formula  symmetry  case  functional  remark  result  observed
AgCu2O4  Imma  -1.5% biaxial strain in the (010) plane  LDA  -  mean density of states in a window of roughly ±0.4 eV centred on E_F 0.477 states/eV per atom  -
CoPtNi₂Si₄  I4mm  -  r2SCAN  -  K_0 173 GPa  -
wurtzite-stannite Cu2CdGeS4  Pmn21  -0.8% uniaxial strain along [001]  r2SCAN  -  calculated band gap 0.84 eV  unstrained Cu2CdGeS4 (orthorhombic, Pmn21): band gap = 2.05 eV
BaMgZnGa₂  F222  -  PBEsol  -  average volume per atom 23.0 Å³/atom  -
IrSbP  P2₁/c  -0.8% biaxial strain in the (001) plane  r2SCAN  -  average volume per atom 18.5 Å³/atom  -
Sc3Cu  Cmcm  -  r2SCAN  -  theoretical density 3.860 g cm⁻³; mean nearest-neighbor separation 2.735 Å; a 3.361 Å; length of lattice vector b 11.58 Å; c-axis length 8.771 Å; average nearest-neighbor distance at the 6-coordinate Cu site 2.736 Å  -
Cd₅Se₄Te  R3m  +0.5% biaxial strain in the (11-20) plane  HSE06  -  calculated lowest direct bandgap 0.844 eV; energy relative to the unstrained structure 0.264 meV/atom; ⟨σ_∥⟩ (tension positive) 0.399 GPa  CdSe0.8Te0.2 (alloy, P63mc): band gap = 1.56 eV (film, optical absorption)
Na₂LiNiH₆  Fm-3m  at 6 GPa  PBEsol  -  average volume per atom 7.8 Å³/atom  -
VGaF3  Pm-3m  -  HSE06  doubtful: it includes the strain energy of another functional's geometry  formation energy from the elements -2.51 eV per atom  -
CaAl₂Te₄  I422  -  PET-OMat-S (machine-learned potential)  -  average volume per atom 32.3 Å³/atom  -
pyrite-type SiN₂  -  -  r2SCAN  -  average volume per atom 7.3 Å³/atom  -
Cs₂HI  P4/mbm  +0.5% biaxial strain in the (001) plane  PET-OMAD-S+D3(BJ) (machine-learned potential)  without LO-TO splitting  ω_max(Γ) 651 cm⁻¹  -
C₅H₁₀N₂O₅  C2/c  at 1 GPa  GW (G0W0 from PBEsol)  -  calculated lowest direct bandgap 7.860 eV  -
LaLuO₃  P3m1  -0.75% uniaxial strain along [11-20]  HSE06@PBE  -  calculated lowest direct bandgap 6.292 eV  LaLuO3 (Pnma): optical gap = 5.6 eV (at an unstated temperature, on a single crystal)
SnSi₃O₈  C2  +3% biaxial strain in the (001) plane  PBEsol  -  CBM effective mass 0.80 m_0  -
C₄H₄N₈  P2₁/c  at 6 GPa  r²SCAN+D4  -  calculated band gap 2.14 eV  -